Simulation summary

DFT-PBE gives K2NiF4-type Ba2ZrO4 an elastic constant C33 of 180.5 GPa, an elastic constant C44 of 45.71 GPa, a Poisson's ratio (Hill) of 0.274, an isotropic aggregate VP of 5.561 km s⁻¹, a polycrystalline shear wave velocity of 3.105 km s⁻¹ and an elastic Debye temperature θD of 397.1 K.
PBE+D3(BJ) gives TaWS2Se2 (space group No. 156) (+3% biaxial strain in the (0001) plane) an atomic volume of 20 Å³ per atom.
SevenNet-l3i5 (machine-learned potential) gives TiO2 (space group No. 194) an atomic volume of 25 Å³ per atom. When TiO2 (P42/mnm) is measured, the volume is 10.39 Å³/atom (300 K, diffraction).
GW (G0W0@PBE) predicts that Na2SrSnO4 (space group No. 187) (-1.6% uniaxial strain along [0001]) has a calculated direct band gap of 2.563 eV.
PBE0@PBE predicts that a 2D sheet of ordered ZrSe1.5S0.5 (+3% biaxial strain in its plane) has a calculated direct band gap of 2.478 eV.
PBE0@PBE gives RbAuC2N2 (space group R-3) (on the lattice of KAuC2N2) a calculated direct band gap of 4.585 eV.
PET-OMAD-S+D3(BJ) (machine-learned potential) gives tetradymite-type Sb2SeTe2 (space group R-3m) (+0.8% biaxial strain in the (0001) plane) an E(ε) − E(0) of 0.481 meV per atom and an average in-plane stress (tensile positive) of 0.338 GPa.
DFT-PBE predicts that hexagonal LiZnSb (space group No. 186) (remark: doubtful: it includes the strain energy of another functional's geometry) has a ΔEf of -0.4 eV per atom.
PET-OMat-S (machine-learned potential) gives MgZn3O4 (space group Cc) (-3% biaxial strain in the (001) plane) an E(ε) − E(0) of 12.31 meV per atom and an average in-plane stress (tensile positive) of -5.174 GPa.
WC gives LaSb3O8 (space group Cm) (remark: doubtful: it includes the strain energy of another functional's geometry) a ΔEf of -1.8 eV per atom.
DFT-PBEsol gives LiCuS (space group No. 111) an atomic volume of 14 Å³ per atom.
GW (G0W0@PBE) predicts that ordered Mg0.5Zn0.5O (space group No. 156) (+2% biaxial strain in the (10-10) plane) has a calculated band gap Eg of 3.2 eV. As measured, Mg0.5Zn0.5O (alloy) has a band gap of 4.5 eV (film).